{"formula": "ferroelectric orthorhombic hafnium(IV) oxide", "xc": "AM05", "volume [Å³ per atom]": 10.9, "lab value": "HfO2 (P21/c): volume = 11.53 Å³/atom (diffraction)"}
{"formula": "Sr3GeO", "sg": "No. 74", "xc": "HSEsol+SOC", "theoretical band gap [eV]": 0.45}
{"formula": "Ba2PdPtH8", "sg": "No. 12", "xc": "DFT-r2SCAN", "static dielectric constant": 11.1}
{"formula": "Mg5SSeTe3", "sg": "No. 160", "case": "under uniaxial strain of +1.6% in the [0001] direction", "xc": "MVS", "theoretical band gap [eV]": 2.80}
{"formula": "InNiSe2", "sg": "No. 187", "xc": "DFT-r2SCAN", "volume [Å³ per atom]": 21.8}
{"formula": "BaCaTiSnO6", "sg": "F-43m", "xc": "DFT-PBEsol", "mean electronic relative permittivity": 5.148, "long-wavelength refractive index (mean over directions)": 2.269, "birefringence (extraordinary less ordinary index)": 0.000}
{"formula": "CuAu-ordered copper aluminum selenide", "case": "+1.6% [110] uniaxial strain, lateral dimensions fixed", "xc": "OFR2", "theoretical smallest direct gap [eV]": 1.139, "lab value": "unstrained CuAlSe2 (I-42d): band gap = 2.5 eV (optical absorption and thermoreflectance)"}
{"formula": "MoCu2Ni", "sg": "No. 123", "xc": "DFT-r2SCAN", "remark": "doubtful: a missing or small moment may come from starting with too little spin, or none", "density [g/cm³]": 9.336, "mean distance to the nearest neighbour [Å]": 2.450, "lattice constant a [Å]": 3.465, "lattice constant c [Å]": 4.174, "mean distance from the Cu site to its 12 nearest neighbours [Å]": 2.625}